GeSi3O8 in P3 by revPBE => electron effective mass 0.64 m0
HfO₅Sc₂ in Cmc2₁, -2.4% uniaxial strain along [100] by PBEsol => strain energy Es 5.068 meV per atom, σ (uniaxial, tension positive) -4.909 GPa
Si₄TaTiZr₂ in Pm, +2% uniaxial strain along [100] by PET-OMat-S (machine-learned potential) => strain energy Es 5.021 meV per atom, σ (uniaxial, tension positive) 4.808 GPa
WMo2Se6 in P3m1 by rev-vdW-DF2 => theoretical density 7.622 g cm⁻³, average nearest-neighbor distance 2.542 angstrom, a-axis lattice constant 3.307 angstrom, unit cell dimension c 19.54 angstrom, mean distance d_avg of the 3 nearest atoms from the Se site 2.542 angstrom
Ca₂F₆Pb in P3̄m1, +0.5% biaxial strain in the (11-20) plane by RPBE => calculated band gap 5.0 eV
HfNbTi2O8 in Pmmm, -2.4% biaxial strain in the (001) plane by optB88-vdW => density of states within about 0.4 eV of the Fermi energy 0.381 states/eV per atom
Fe7CoPdNi5 in P4mm, -0.5% biaxial strain in the (001) plane by PBEsol => magnetic moment per atom 1.6 μ_B/atom
O1-CoO2 in P-3m1 by rev-vdW-DF2 => a-axis lattice constant 2.806 angstrom, unit cell dimension c 4.183 angstrom, theoretical density 5.295 g cm⁻³, average nearest-neighbor distance 1.867 angstrom; vs experiment: a = 2.822, c = 4.29 Å (powder, in situ X-ray diffraction)
Si2GeSn in P-4m2, -3% uniaxial strain along [001], other dimensions held by GW (G₀W₀@PBE) => calculated band gap 0.5 eV
LaLuO3 in R-3c by revPBE+D3(BJ) => electron effective mass 0.58 m0
vacancy-ordered double perovskite Cs₂I₆Pt, -2.4% biaxial strain in the (001) plane by SevenNet-l3i5+D3(BJ) (machine-learned potential) => strain energy Es 2.132 meV per atom, half-trace of the in-plane stress tensor (compression negative) -0.372 GPa
ZrRuBi in P-62m by PBEsol => mean atomic volume 20 Å^3/atom
Ga₂InN₄Sc in Pm, +3% uniaxial strain along [100] by GLLB-SC => calculated Eg^dir 2.405 eV
MgZn2O3 in P63mc by CHGNet 0.3.0 (machine-learned potential) => mean atomic volume 12 Å^3/atom
MgO₅Zn₄ in Cm, -2.4% biaxial strain in the (100) plane by LDA (remark: doubtful: the differences between the cells may be largely numerical noise or rounding) => electron effective mass 0.19 m0
GeNiPt₆ in P4/mmm by PBE => density of states within about 0.4 eV of the Fermi energy 1.157 states/eV per atom
tetragonal AgI in P4/nmm by PBE+D3 (remark: without LO-TO splitting) => maximum zone-center phonon frequency (no LO-TO splitting) 120 cm⁻¹; vs experiment: AgI (P63mc): highest zone-centre phonon = 112 cm⁻¹ (nanostructure, Raman scattering)
TlScTe2 in P4/mmm by LDA => calculated band gap 0.0 eV
Cu₂GaInS₄ in I4̄ by PBE => electron effective mass 0.07 m0
AuCa₆In in C2/m by PBE => mean atomic volume 34 Å^3/atom
CsAsCl4 in Cmmm by LDA (remark: doubtful: it includes the strain energy of another functional's geometry) => formation energy per atom -1.2 eV atom⁻¹
LiMnO₂ in Fddd by PBEsol => highest spin moment of any atom 3.010 μ_B; vs experiment: LiMnO2 (Pmmn): ordered moment = 3.69 μB (for Mn, at 11 K, by neutron diffraction, on a powder)
CrNiSTe in P3m1 by PBE => calculated band gap 0.0 eV
C₂GaInMn₆ in P4/mmm, +3% biaxial strain in the (001) plane by PBE => a-axis lattice constant 3.977 angstrom, unit cell dimension c 7.627 angstrom, theoretical density 7.409 g cm⁻³, average nearest-neighbor distance 2.107 angstrom, shortest Mn–X distance (X in the first shell) 1.905 angstrom, maximum first-shell Mn–neighbour separation r_max 1.994 angstrom
GeMgN₂ in R3̄m, -2% biaxial strain in the (0001) plane by MACE-MPA-0+D3(BJ) (machine-learned potential) => mean atomic volume 9 Å^3/atom
Mo₂S₈VW in P3m1, +2% uniaxial strain along [11-20] by PBE+D3(BJ) => a-axis lattice constant 3.153 angstrom, unit cell dimension c 23.83 angstrom, theoretical density 5.461 g cm⁻³, average nearest-neighbor distance 2.383 angstrom, shortest V–X distance (X in the first shell) 2.344 angstrom, maximum first-shell V–neighbour separation r_max 2.360 angstrom
Ta2O5 in Cmmm, +4.5% uniaxial strain along [100], other dimensions held by PBEsol (remark: doubtful) => electron effective mass 0.40 m0
NiRuSn₈ in I4̄c2 by rev-vdW-DF2 => mean atomic volume 23 Å^3/atom
Ti8Si5Ge3 in C2/m by PBE => shortest Ti–X distance (X in the first shell) 2.599 angstrom, maximum first-shell Ti–neighbour separation r_max 3.065 angstrom
BeCd₂MgTe₄ in Cm by PBE => mean distance d_avg of the 4 nearest atoms from the Be site 2.539 angstrom
GeO₈TiZr₂ in Pmm2 by mBJ => calculated band gap 3.5 eV
BC₂Ta in P3m1 by PW91 (remark: doubtful: it includes the strain energy of another functional's geometry) => formation energy per atom 0.5 eV atom⁻¹